DFT-PBEsol predicts that Co₃Fe [#221] has a density of states N(E) averaged over approximately EF ± 0.2 eV of 1.053 states/eV per atom, a mean magnitude of the group velocity on the Fermi surface of 3.090 10⁵ m/s, a spin polarization near the Fermi level of -66.13 % and a largest local magnetic moment (spin contribution) of 2.627 μB.
PET-OMAD-S (machine-learned potential) gives BaCaPI [#25] an enthalpy of formation of -1.1 eV atom⁻¹.
DFT-PBEsol predicts that CoPtGe₂ [#4] has a mean distance d_avg of the 13 nearest atoms from the Pt site of 2.828 Å.
DFT-PBE predicts that TiZrS₃O [#38] (remark: doubtful) has a density of states N(E) averaged over approximately EF ± 0.2 eV of 0.071 states/eV per atom.
PET-MAD-S 1.6+D3(BJ) (machine-learned potential) gives Te-I (sheared by +0.75% between the [11̄00] and [112̄0] axes) a strain energy of 0.099 meV/atom and a τ_shear of 0.082 GPa.
BLYP predicts that tetragonal ZrH₂ has a ρλ perpendicular to the c-axis of 20.12 10⁻¹⁶ Ω m² and a ρλ along the c-axis of 18.38 10⁻¹⁶ Ω m².
DFT-PBEsol gives InYAl2N4 [P-42m] a directional harmonic mean hole mass ⟨1/mh*⟩⁻¹ of 1.339 mₑ, a shear modulus (VRH average) of 54.84 GPa, a VRH Young's modulus of 147.2 GPa, an elastic modulus C11 of 196.9 GPa and an elastic modulus C12 of 130.6 GPa.
DFT-r2SCAN gives W₂TiRuO₈ [#8] a density ρ of 7.834 g/cm^3, a mean nearest-neighbor separation of 1.933 Å, a lattice parameter a of 9.852 Å, a cell length b of 3.960 Å, a lattice constant c of 7.765 Å and an angle β between the conventional lattice vectors a and c of 115.6 °.
DFT-HSE06 predicts that Sn₂ZrTiO₆ [#25] (using the Pb₂ZrTiO₆ cell parameters) has a calculated energy band gap of 2.4 eV.
GW (G0W0 from PBE) predicts that fluorite-type SrCl₂ [#225] has a calculated minimum direct band gap of 7.891 eV. In the lab, SrCl2 (Fm-3m) shows a band gap of 7.5 eV (Cl K and L2).
GFN1-xTB (tight binding) gives SnGe [#160] (+1% (0001) biaxial strain) a strain energy of 1.610 meV/atom and a ⟨σ∥⟩ (tension positive) of 0.801 GPa.
PET-OMat-S (machine-learned potential) predicts that YSc₂N₃ [#139] has an elastic modulus C44 of 138.9 GPa, a polycrystalline Poisson's ratio ν (Hill average) of 0.194, a longitudinal wave speed cL in a polycrystal of 8.533 km/s, a polycrystalline transverse sound velocity of 5.260 km/s and a θD^el of 740.6 K.
DFT (LDA) gives V2PAsS6 [Cm] (remark: doubtful: it includes the strain energy of another functional's geometry) an enthalpy of formation of -0.6 eV atom⁻¹.
DFT-PBE predicts that BaCaF4 [R-3m] (-0.75% biaxial strain in the (11-20) plane) has an average electron effective mass of 0.51 mₑ.
PET-OMAD-S (machine-learned potential) predicts that YInN₂ [#129] has a frequency of the lowest Γ-point optical mode (negative values denote imaginary frequencies) of 102.4 1/cm.
DFT-HSE06 gives SnSi₃O₈ [#71] (+1.5% (010) biaxial strain) a calculated energy band gap of 5.2 eV.
DFT-PBEsol gives InGaPAs [P3m1] (at 1 GPa) a volume of 24 Å³ per atom.
DFT-PBEsol gives NiCdZnO₃ [#44] a volume of 13 Å³ per atom.
DFT-PBE predicts that Ba₄HgSnS₆ [#164] (using the Pb₄HgSnS₆ cell parameters) has a mean nearest-neighbor separation of 2.921 Å and a mean distance d_avg of the 6 nearest atoms from the Ba site of 3.025 Å.
DFT-PBEsol predicts that RuAl₂Co [#225] (at 15 GPa) has a density of states N(E) averaged over approximately EF ± 0.2 eV of 0.462 states/eV per atom and a mean magnitude of the group velocity on the Fermi surface of 5.072 10⁵ m/s.
DFT-r2SCAN gives LaHfNO₂ [#51] (at 3 GPa) a calculated energy band gap of 1.7 eV. As measured, LaHfNO2 (Pnma) at ambient pressure has a band gap of 3.35 eV.
LAK predicts that ZrNbW2N4 [Pmm2] has a density of states N(E) averaged over approximately EF ± 0.2 eV of 0.225 states/eV per atom.
DFT-PBEsol predicts that TlPbCl₂Br [#51] (at 1.5 GPa) has a volume of 33 Å³ per atom.
DFT-PBEsol gives PtPdNi₂Ge₄ [#6] (-1.5% uniaxial strain parallel to [010]) a volume of 15 Å³ per atom.
WC predicts that ZrTiSi₂O₈ [#6] has a calculated minimum direct band gap of 4.279 eV.
DFT-PBE predicts that CsCl-type CoAl has a polycrystalline Poisson's ratio ν (Hill average) of 0.246, a longitudinal wave speed cL in a polycrystal of 7.279 km/s, a polycrystalline transverse sound velocity of 4.221 km/s and a θD^el of 616.4 K. As measured, it has a Debye temperature of 630 K (calorimetric, adiabatic low-temperature calorimetry).
DFT-r2SCAN predicts that VNbN₂ [#164] (using the VMoN₂ cell parameters) has a density of states N(E) averaged over approximately EF ± 0.2 eV of 0.405 states/eV per atom and a mean magnitude of the group velocity on the Fermi surface of 2.935 10⁵ m/s.
MACE-MPA-0 (machine-learned potential) gives KYSn2O6 [P4/mmm] a shear modulus (VRH average) of 87.69 GPa, a VRH Young's modulus of 220.8 GPa, an elastic modulus C11 of 279.8 GPa, an elastic modulus C12 of 72.85 GPa, an elastic modulus C13 of 91.48 GPa and an elastic modulus C33 of 308.8 GPa.
PET-OMAD-S (machine-learned potential) gives TiPtSiGe [#26] (remark: doubtful: it relaxed to a cell whose proportions differ from the given one's by over 8%) a volume of 15 Å³ per atom.
PET-MAD-S 1.6+D3(BJ) (machine-learned potential) gives WMoS2Se2 [P3m1] (-1.5% biaxial strain in the (0001) plane) a volume of 19 Å³ per atom.
DFT-PBEsol gives Fe₄O₃F₅ [#38] (uniaxially strained by -2.25% along [010], zero transverse strain) a magnetic moment per atom of 0.0 μ_B/atom.
DFT-PBEsol predicts that Y₄Sc₂InGaN₈ [#8] has a volume of 13 Å³ per atom.